How well do first-principles methods describe C26H6F4N4S4 (P-1)?

Volume
- calculated, r²SCAN+rVV10: 12.1 Å³/atom
- experiment: 12.83 Å³/atom (298 K, diffraction)